Computed values

compound & space group & case & theory & remark & result & measured \\
\hline
KLaO2 & P63/mmc & neutral O vacancy, 32-atom cell & r2SCAN+D4 & - & theoretical largest eigenvalue gap in the neighborhood of the Fermi level 3.107 eV; theoretical highest occupied to lowest unoccupied eigenvalue gap 0.531 eV & - \\
permingeatite (Cu$_{3}$SbSe$_{4}$) & - & scandium substituting for antimony (ScSb), 1 of 4 replaced & DFT-r2SCAN & - & substitution energy E$_{sub}$ -3.44 eV & - \\
PbVAsO$_{6}$ & P312, no. 149 & neutral interstitial lithium atom (Li$_{i}$), periodic cell with 27 atoms & r2SCAN+rVV10 & - & theoretical largest eigenvalue gap in the neighborhood of the Fermi level 0.309 eV; theoretical highest occupied to lowest unoccupied eigenvalue gap 0.000 eV & - \\
Cd$_{2}$Zn$_{3}$STe$_{4}$ & Cm, no. 8 & neutral sulfur vacancy (VS), relative to the pure elements, supercell of 40 atoms & DFT-PBEsol & - & energy of formation 2.32 eV & - \\
ZrTi$_{3}$NbN$_{5}$ (zirconium titanium niobium nitride) & R3m, no. 160 & neutral nitrogen vacancy (VN) (site 2 of 5), relative to the pure elements, supercell of 40 atoms & DFT-PBEsol & - & energy of formation 2.93 eV & - \\
Ru-Al compound RuAl$_{2}$ & I4/mmm, no. 139 & - & PBEsol+DMFT & - & largest persistent d-electron local moment in the paramagnet 0.000 Bohr magnetons; largest instantaneous d-shell moment m$_{inst}$ 1.383 Bohr magnetons & - \\
LaV$_{2}$Si$_{2}$C & P4/mmm, no. 123 & - & DFT-HSE06 & - & DOS near E$_{F}$ (about ±0.4 eV) 0.386 states/eV per atom & - \\
Mg4Pt2GaGe & P-6m2 & (11-20) surface, 4.4 Å film & DFT-HSE06 & - & theoretical electronic band gap 0.00 eV & - \\
ScInSe$_{2}$ (scandium indium selenide) & R3m, no. 160 & (11$\bar{2}$0) slab, 9.6 Å thick & MVS & - & E$_{vac}$ − E$_{VBM}$ 5.04 eV & - \\
Mn3Fe4Co2Ni & Pmmm & - & PBEsol+DMFT & - & largest persistent d-electron local moment in the paramagnet 1.127 Bohr magnetons; largest instantaneous d-shell moment m$_{inst}$ 2.350 Bohr magnetons; quasiparticle mass enhancement 2.068 & - \\
TiMo$_{3}$Se$_{2}$Te$_{6}$ & P3m1, no. 156 & sulfur substituting for tellurium (STe) (site 1 of 6), 1 of 18 replaced & HISS & - & DOS near E$_{F}$ (about ±0.4 eV) 0.114 states/eV per atom & - \\
Zn$_{2}$PN$_{3}$ & Cmc2$_{1}$, no. 36 & selenium substituting for nitrogen (SeN) (next to 1 P), 1 of 18 replaced & vdW-DF-C09 & - & net spin magnetization integrated over the cell 0.927 Bohr magnetons; largest local magnetic moment (spin contribution) 0.346 Bohr magnetons & - \\
USi3 & Pm-3m & Hf substituting for U, 25% Hf & DFT-HSE06 & - & DOS near E$_{F}$ (about ±0.4 eV) 0.451 states/eV per atom & - \\
In8Bi4SeS3 & C222 & - & HISS & - & theoretical electronic band gap 0.00 eV & - \\
YIrAsO & P4/nmm, no. 129 & platinum substituting for iridium (PtIr), 1 of 8 replaced & vdW-DF2 & - & DOS near E$_{F}$ (about ±0.4 eV) 0.437 states/eV per atom & - \\
Eu-Pd compound EuPd$_{3}$ & Pm$\bar{3}$m, no. 221 & (111) slab, 7.1 Å thick & DFT-HSE06 & - & theoretical electronic band gap 0.00 eV & - \\
Sc-Ni-Cu compound Sc$_{2}$NiCu$_{6}$ & C2/m, no. 12 & - & DFT-r2SCAN & - & theoretical electronic band gap 0.00 eV & - \\
Sc-Ru-Ga-Al compound Sc$_{3}$RuGa$_{2}$Al$_{3}$ & P$\bar{6}$2m, no. 189 & - & PET-MAD-S 1.6 (machine-learned potential) & - & K$_{0}$ 92 GPa & - \\
TiNb2Mo3 & Amm2 & (010) surface, 4.6 Å film & DFT-r2SCAN & - & DOS near E$_{F}$ (about ±0.2 eV) 1.245 states/eV per atom & - \\
Sr3Pt4Zn4 & I-42m & neutral C interstitial, 33-atom cell, from the pure elements & r2SCAN+SOC & doubtful: it includes the strain energy of another functional's geometry & energy of formation 1.86 eV & - \\
ZrNbGa & P4/nmm & (100) surface, 9.6 Å film & GAM & - & workfunction 3.53 eV & - \\
YBiO$_{2}$I$_{2}$ & - & tellurium substituting for iodine (TeI) (next to 1 Bi, 4 I, 4 O and 4 Y) in a sheet, 1 of 8 replaced & HISS & doubtful: the run may have ended in a false, metastable or unconverged electronic or spin state & theoretical largest eigenvalue gap in the neighborhood of the Fermi level 1.915 eV; theoretical highest occupied to lowest unoccupied eigenvalue gap 0.000 eV & - \\
Ba$_{3}$Ru$_{2}$NiO$_{9}$ (barium ruthenium nickel oxide) & P$\bar{3}$m1, no. 164 & iridium substituting for ruthenium (IrRu), 1 of 4 replaced & DFT-r2SCAN & not the ground state; doubtful & substitution energy E$_{sub}$ 1.70 eV & - \\
ScTeI & Pmmn, no. 59 & atomically thin sheet, 3L & r2SCAN+rVV10 & - & theoretical direct band gap 1.039 eV & - \\
FeNi5 & P4/mmm & (110) surface, 5.2 Å film & DFT-PBEsol & - & workfunction 4.97 eV & - \\
Mn-Ni-Zn compound MnNi$_{3}$Zn$_{2}$ & P$\bar{3}$m1, no. 164 & (10$\bar{1}$0) slab, 7.0 Å thick & DFT-PBEsol & - & specific surface energy 2.11 J/m^2 & - \\
vanadium pentoxide & Cc, no. 9 & neutral interstitial hydrogen atom (H$_{i}$), periodic cell with 28 atoms & DD-RSH-CAM & doubtful & theoretical largest eigenvalue gap in the neighborhood of the Fermi level 3.438 eV; theoretical highest occupied to lowest unoccupied eigenvalue gap 3.438 eV & undoped V2O5 (orthorhombic layered (Pmmn)): optical gap 2.38 eV (optical reflectance) \\
TaMoS$_{3}$Te & P2/m, no. 10 & indium substituting for molybdenum (InMo), 1 of 4 replaced & r2SCAN+D3(BJ) & - & length of lattice vector a 5.818 angstrom; lattice constant b 3.409 angstrom; lattice constant c 12.90 angstrom; doped-site bond distance d$_{avg}$, averaged over the 6 nearest neighbours 2.655 angstrom; relative variation of the volume per atom 5.215 % & - \\
Ru-Au-Ga compound Ru$_{5}$AuGa$_{6}$ & Immm, no. 71 & (001) slab, 19.1 Å thick & TM & doubtful: it includes the strain energy of another functional's geometry & specific surface energy 2.25 J/m^2 & - \\
OsSbTe & P21/c & - & HISS & - & theoretical largest eigenvalue gap in the neighborhood of the Fermi level 1.830 eV; theoretical highest occupied to lowest unoccupied eigenvalue gap 1.830 eV & - \\
WMo$_{2}$CrN$_{4}$ (tungsten molybdenum chromium nitride) & P3m1, no. 156 & - & DFT-PBEsol & - & DOS near E$_{F}$ (about ±0.4 eV) 0.491 states/eV per atom; Voigt–Reuss–Hill shear modulus 235.1 GPa; E$_{Hill}$ 585.2 GPa; single-crystal elastic constant C11 665.5 GPa; single-crystal elastic constant C12 214.3 GPa; single-crystal elastic constant C13 218.6 GPa & - \\
cubic Laves phase ZrCo$_{2}$ & - & yttrium substituting for zirconium (YZr), 1 of 8 replaced & TM & - & DOS near E$_{F}$ (about ±0.4 eV) 1.269 states/eV per atom & - \\